Calculated properties

rock-salt scandium monoselenide
functional: r2SCAN
density of states N(E) averaged over approximately E_F ± 0.2 eV: 0.605 states/eV per atom
mean carrier speed at the Fermi energy: 6.627 10⁵ m/s
isotropically averaged Drude plasma energy: 5.981 eV
ρ × λ (directional average): 9.699 10⁻¹⁶ Ω m²

antifluorite lithium selenide, +1.6% strain along [001], no Poisson relaxation
functional: PET-OMAD-S (machine-learned potential)
strain-induced change in total energy: 0.903 meV per atom
σ (uniaxial, tension positive): 1.029 GPa

rock-salt LaAs (Fm-3m)
functional: PBEsol
remark: doubtful
density of states N(E) averaged over approximately E_F ± 0.2 eV: 0.113 states/eV per atom

B2 cesium chloride
functional: PBE+D3(BJ)
cell volume per atom: 35.2 Å³ per atom
experimental value: volume = 34.84 Å³/atom (diffraction)

ordered Al0.5In0.5 (P4/mmm)
functional: r2SCAN
remark: doubtful: the cell and its end members may not have kept one structure
alloy formation energy referenced to the I4/mmm phases of indium and aluminum: 220.1 meV per atom

tetragonal cesium superoxide (I4/mmm), biaxially strained by +1% in the (110) plane
functional: PBE
density of states N(E) averaged over approximately E_F ± 0.2 eV: 2.203 states/eV per atom
mean carrier speed at the Fermi energy: 0.882 10⁵ m/s

Cu3Pt (Pm-3m), at a pressure of 3 GPa
functional: PBE
remark: doubtful
density of states N(E) averaged over approximately E_F ± 0.2 eV: 0.465 states/eV per atom
mean carrier speed at the Fermi energy: 5.161 10⁵ m/s

zinc-blende ZnS, under uniaxial strain of -0.75% in the [111] direction
functional: PBEsol
isotropic shear modulus μ (Hill approximation): 34.51 GPa
modulus of elasticity (Hill average): 90.66 GPa
strain-induced change in total energy: 0.550 meV per atom
Poisson's ratio (Voigt–Reuss–Hill average): 0.313
v_L (polycrystal): 5.475 km s⁻¹
experimental value: unstrained ZnS (sphalerite, F-43m): shear modulus = 32.3 GPa (isotropic polycrystalline average), Poisson's ratio = 0.29 (CVD material), longitudinal speed of sound = 5.38 km/s (isotropic polycrystal average); unstrained ZnS (zincblende, F-43m): Young's modulus = 75 GPa

magnesium germanium phosphide (I-42d)
functional: PBEsol
cell volume per atom: 21.9 Å³ per atom

B2 rhodium aluminide (Pm-3m), under uniaxial strain of -1% in the [111] direction
functional: PBEsol
phonon resistivity ρ_ph perpendicular to c at T = 300 K: 4.311 uOhm cm
phonon-induced electrical resistivity in the c direction at 300 K: 4.244 uOhm cm
electron-phonon coupling parameter: 0.116
electron MFP at 300 K: 56.68 nm

soda niter (sodium nitrate)
functional: HSE06@PBE
computed lowest direct bandgap: 5.516 eV

C3HfTaW (I4mm)
functional: PBEsol
density of states N(E) averaged over approximately E_F ± 0.2 eV: 0.326 states/eV per atom
isotropic shear modulus μ (Hill approximation): 206.1 GPa
modulus of elasticity (Hill average): 511.4 GPa
elastic stiffness c11: 581.7 GPa
elastic stiffness c12: 273.4 GPa
elastic stiffness c13: 129.0 GPa